Q: What does r²SCAN give for IrAu8 [I4/mmm]?
A: The modulus of rigidity is 17.1 GPa, the elastic modulus (E) is 49.6 GPa, the transverse contraction ratio is 0.45, the ρ_calc is 19.1 g/cm³, the modulus of hydrostatic compression is 170 GPa and the universal elastic anisotropy index is 1.9.

Q: What does r²SCAN give for Y3ZrIr8 [R3m, #160]?
A: The modulus of rigidity is 98.6 GPa, the elastic modulus (E) is 258 GPa, the transverse contraction ratio is 0.31, the ρ_calc is 14.9 g/cm³, the modulus of hydrostatic compression is 225 GPa and the universal elastic anisotropy index is 0.24.

Task: estimate the r²SCAN result for CaHf2Zr3N6 [C2/m].
Answer: modulus of rigidity 170 GPa, elastic modulus (E) 413 GPa, transverse contraction ratio 0.21, ρ_calc 8.59 g/cm³, modulus of hydrostatic compression 239 GPa and universal elastic anisotropy index 0.12

Task: estimate the r²SCAN result for HfTa6Mo2 [C2/m, #12].
Answer: modulus of rigidity 73.6 GPa, elastic modulus (E) 197 GPa, transverse contraction ratio 0.33, ρ_calc 15.1 g/cm³, modulus of hydrostatic compression 197 GPa and universal elastic anisotropy index 0.18

Q: What does r²SCAN give for ZrIrPtCu [Pmmm, #47]?
A: The modulus of rigidity is 92.2 GPa, the elastic modulus (E) is 243 GPa, the transverse contraction ratio is 0.32, the ρ_calc is 14.7 g/cm³, the modulus of hydrostatic compression is 220 GPa and the universal elastic anisotropy index is 0.36.

Q: What does r²SCAN give for YNi2Si [Pnma]?
A: The modulus of rigidity is 59.0 GPa, the elastic modulus (E) is 155 GPa, the transverse contraction ratio is 0.31, the ρ_calc is 6.47 g/cm³, the modulus of hydrostatic compression is 138 GPa and the universal elastic anisotropy index is 0.12.

Q: What does r²SCAN+rVV10 give for C18H28FeN14O2Se2 [P-1]?
A: The modulus of rigidity is 7.6 GPa, the elastic modulus (E) is 19.8 GPa, the transverse contraction ratio is 0.31, the ρ_calc is 1.84 g/cm³, the modulus of hydrostatic compression is 17.3 GPa and the universal elastic anisotropy index is 3.0.

Task: estimate the r²SCAN result for TiIr3Al2 [P4/mmm, #123].
Answer: modulus of rigidity 123 GPa, elastic modulus (E) 318 GPa, transverse contraction ratio 0.29, ρ_calc 13.5 g/cm³, modulus of hydrostatic compression 250 GPa and universal elastic anisotropy index 0.21

Task: estimate the r²SCAN result for Fe5B6 [Cmmm, #65].
Answer: modulus of rigidity 163 GPa, elastic modulus (E) 397 GPa, transverse contraction ratio 0.22, ρ_calc 6.60 g/cm³, modulus of hydrostatic compression 233 GPa and universal elastic anisotropy index 0.13

Task: estimate the r²SCAN+rVV10 result for C10H10Br2O2 [Cc].
Answer: modulus of rigidity 4.6 GPa, elastic modulus (E) 12.3 GPa, transverse contraction ratio 0.33, ρ_calc 2.07 g/cm³, modulus of hydrostatic compression 11.1 GPa and universal elastic anisotropy index 3.1

Q: What does r²SCAN give for Y4Ir3Ag [P4/mmm, #123]?
A: The modulus of rigidity is 33.3 GPa, the elastic modulus (E) is 91.5 GPa, the transverse contraction ratio is 0.37, the ρ_calc is 10.4 g/cm³, the modulus of hydrostatic compression is 119 GPa and the universal elastic anisotropy index is 0.92.

Task: estimate the r²SCAN result for RhPtSi [F-43m, #216].
Answer: modulus of rigidity 85.4 GPa, elastic modulus (E) 228 GPa, transverse contraction ratio 0.34, ρ_calc 12.2 g/cm³, modulus of hydrostatic compression 233 GPa and universal elastic anisotropy index 1.3

Task: estimate the r²SCAN result for Mg6RhIr [Pmm2].
Answer: modulus of rigidity 26.9 GPa, elastic modulus (E) 72.8 GPa, transverse contraction ratio 0.35, ρ_calc 5.33 g/cm³, modulus of hydrostatic compression 81.9 GPa and universal elastic anisotropy index 1.6

Q: What does r²SCAN give for LiTlZn2O4 [I-42m]?
A: The modulus of rigidity is 28.5 GPa, the elastic modulus (E) is 78.1 GPa, the transverse contraction ratio is 0.37, the ρ_calc is 6.66 g/cm³, the modulus of hydrostatic compression is 101 GPa and the universal elastic anisotropy index is 2.7.

Q: What does r²SCAN+rVV10 give for Cs2Ni3S4 [P6_3/mmc, #194]?
A: The modulus of rigidity is 7.2 GPa, the elastic modulus (E) is 19.9 GPa, the transverse contraction ratio is 0.39, the ρ_calc is 4.33 g/cm³, the modulus of hydrostatic compression is 28.6 GPa and the universal elastic anisotropy index is 15.

Task: estimate the r²SCAN result for Rh3IrB3 [R-3].
Answer: modulus of rigidity 71.1 GPa, elastic modulus (E) 195 GPa, transverse contraction ratio 0.37, ρ_calc 11.5 g/cm³, modulus of hydrostatic compression 245 GPa and universal elastic anisotropy index 0.45

Q: What does r²SCAN give for SrNdCuS3 [Pnma, #62]?
A: The modulus of rigidity is 32.7 GPa, the elastic modulus (E) is 82.0 GPa, the transverse contraction ratio is 0.25, the ρ_calc is 4.71 g/cm³, the modulus of hydrostatic compression is 53.9 GPa and the universal elastic anisotropy index is 0.52.

Task: estimate the r²SCAN result for Sc2CO [Pmmn].
Answer: modulus of rigidity 132 GPa, elastic modulus (E) 315 GPa, transverse contraction ratio 0.20, ρ_calc 4.09 g/cm³, modulus of hydrostatic compression 173 GPa and universal elastic anisotropy index 0.09

Experiment gives HfTiO4 (Pbcn) a density of 7.21 g/cm³. Experiment gives HfTiO4 (columbite-type (alpha-PbO2), disordered cations, Pbcn) a bulk modulus of 147 GPa (ceramic, 300 K, high-pressure x-ray diffraction).
Task: estimate the r²SCAN result for HfTiO4 [P-1, #2].
Answer: modulus of rigidity 75.3 GPa, elastic modulus (E) 199 GPa, transverse contraction ratio 0.32, ρ_calc 7.40 g/cm³, modulus of hydrostatic compression 168 GPa and universal elastic anisotropy index 2.1

Q: What does r²SCAN give for Ba3Sc(CO3)F7 [Cmcm, #63]?
A: The modulus of rigidity is 22.5 GPa, the elastic modulus (E) is 60.4 GPa, the transverse contraction ratio is 0.34, the ρ_calc is 4.68 g/cm³, the modulus of hydrostatic compression is 62.7 GPa and the universal elastic anisotropy index is 1.2.

Q: What does r²SCAN give for PrNiIn4 [Cmcm, #63]?
A: The modulus of rigidity is 35.5 GPa, the elastic modulus (E) is 91.8 GPa, the transverse contraction ratio is 0.29, the ρ_calc is 8.07 g/cm³, the modulus of hydrostatic compression is 73.7 GPa and the universal elastic anisotropy index is 0.35.

Task: estimate the r²SCAN result for TaAl5 [P6_322, #182].
Answer: modulus of rigidity 73.0 GPa, elastic modulus (E) 183 GPa, transverse contraction ratio 0.25, ρ_calc 5.48 g/cm³, modulus of hydrostatic compression 122 GPa and universal elastic anisotropy index 0.10

Q: What does r²SCAN+rVV10 give for Mn2TeSe3 [Pm, #6]?
A: The modulus of rigidity is 17.4 GPa, the elastic modulus (E) is 45.3 GPa, the transverse contraction ratio is 0.30, the ρ_calc is 5.92 g/cm³, the modulus of hydrostatic compression is 33.4 GPa and the universal elastic anisotropy index is 2.5.

Q: What does r²SCAN give for Pd4Au3In [I4/mmm, #139]?
A: The modulus of rigidity is 43.1 GPa, the elastic modulus (E) is 119 GPa, the transverse contraction ratio is 0.38, the ρ_calc is 14.3 g/cm³, the modulus of hydrostatic compression is 160 GPa and the universal elastic anisotropy index is 3.3.